Simulation summary

Ga2 Gd4 O9 [#14] was studied in an estimate of Ce³⁺'s light (r²SCAN+U ΔSCF and a learned potential's force constants), where its predicted Stokes shift ΔS of the Ce³⁺ activator equals 0.38 eV and its estimated FWHM of each of the two Ce³⁺ emission bands at 300 K equals 260 meV.